DFT results

crystal & space group & case & method & remark & result & measured \\
\hline
ordered GaSe0.5S0.5 & R3m, no. 160 & ε_biax = +1% in the (0001) plane & PET-OMAD-S+D3(BJ) (machine-learned potential) & - & volume per atom 21.8 A^3/atom & - \\
Cd5SeTe4 & R3m & - & DFT (PBEsol) & - & orientationally averaged effective hole mass (harmonic average) 0.124 m_0 & - \\
HfPdCuIn & F-43m, no. 216 & ε_biax = +3% in the (110) plane & HSE03 & - & volume per atom 17.6 A^3/atom & - \\
ZnSnSb2 & I-42d, no. 122 & -2% axial strain in the [110] direction & hybrid DFT (HSE06) & - & calculated minimum direct energy gap 0.417 eV & unstrained ZnSnSb2 (I-42d): band gap = 0.4 eV \\
ordered Hf0.25Zr0.75O2 & P1, no. 1 & - & DFT (r2SCAN) & - & static k value 19.4 & - \\
BaSrGa2Si2 & P4mm & - & DFT (r2SCAN) & - & volume per atom 26.5 A^3/atom & - \\
Ga2Al3PBi4 & R3m, no. 160 & cell parameters taken from Ga2Al3PSb4 & hybrid DFT (HSE06) & - & average DOS within approximately ±0.2 eV of the Fermi level 0.022 states/eV per atom & - \\
YSi2TaO8 & I-4m2, no. 119 & - & DFT (PBEsol) & - & volume per atom 11.0 A^3/atom & - \\
ordered Zr2Si0.75Ge0.25 & P422, no. 89 & - & DFT (PBEsol) & - & polycrystalline longitudinal sound velocity 6.275 km/s; isotropic aggregate VS 3.756 km/s; elastic-constant Debye temperature TD 463.6 K & - \\
Al2Sn2SeS3 & Fmm2 & - & DFT (PBEsol) & - & polycrystalline longitudinal sound velocity 3.980 km/s; isotropic aggregate VS 2.058 km/s; elastic-constant Debye temperature TD 239.3 K & - \\
MgPb4S5 & R3m & - & DFT (r2SCAN) & without LO-TO splitting & top zone-centre optical mode 361 cm-1 & - \\
Zn6HgS6Se & R3m & - & r2SCAN+rVV10 & - & ΔHf -0.88 eV/atom & - \\
Ca2Fe4B4ON & Cmmm, no. 65 & - & DFT (r2SCAN) & - & ρ_calc 4.897 g/cc; average nearest-neighbor distance ⟨dNN⟩ 1.841 Å; length of lattice vector a 4.843 Å; cell length b 10.87 Å; unit-cell edge length c 4.854 Å; ⟨dNN⟩ (Fe site, 4-fold coordination) 2.116 Å & - \\
LiIrBi2O6 & R3, no. 146 & ε_biax = -3.6% in the (11-20) plane & DFT (PBEsol) & - & average DOS within approximately ±0.2 eV of the Fermi level 0.491 states/eV per atom; energy relative to the unstrained structure 12.42 meV atom⁻¹; average in-plane stress (tensile positive) -4.613 GPa & - \\
KLaPbF6 & P3, no. 143 & - & DFT (PBEsol) & without LO-TO splitting & top zone-centre optical mode 393 cm-1 & - \\
NaAgAlF6 & C2, no. 5 & - & hybrid DFT (HSE06) & - & calculated band gap 0.00 eV & - \\
AgHSe & Aem2, no. 39 & - & DFT-LDA & - & orientationally averaged effective hole mass (harmonic average) 0.345 m_0; G_VRH 5.68 GPa; Young's modulus (Voigt–Reuss–Hill average) 15.64 GPa; ν_VRH 0.377 & - \\
Ba2TaO4 & I4/mmm & at 6 GPa & OFR2 & - & volume per atom 15.1 A^3/atom & - \\
CaPt2Zn3 & P6/mmm, no. 191 & - & DFT (PBEsol) & - & electron-phonon resistivity at 300 K 9.2 μΩ-cm & - \\
BiVO4 & C2, no. 5 & - & r2SCAN+SOC & - & volume per atom 15.7 A^3/atom & BiVO4 (Pbcn): volume = 13.51 Å³/atom (diffraction) \\
IrGa2 & Fm-3m, no. 225 & - & DFT (PBEsol) & - & second-order elastic constant C44 34.75 GPa; ν_VRH 0.413; polycrystalline longitudinal sound velocity 4.171 km/s; isotropic aggregate VS 1.605 km/s; elastic-constant Debye temperature TD 211.4 K & - \\
NaPd2H & Fd-3m, no. 227 & - & DFT (r2SCAN) & - & ρ_calc 6.189 g/cc; average nearest-neighbor distance ⟨dNN⟩ 2.123 Å; length of lattice vector a 7.981 Å; ⟨dNN⟩ (Na site, 20-fold coordination) 3.368 Å & - \\
InAlGa2TeSe3 & Cm & - & PET-OMat-S+D3(BJ) (machine-learned potential) & - & ΔHf -0.47 eV/atom & - \\
InAsO4 & Cmcm, no. 63 & - & MACE-MPA-0 (machine-learned potential) & - & bulk elastic modulus 71 GPa & - \\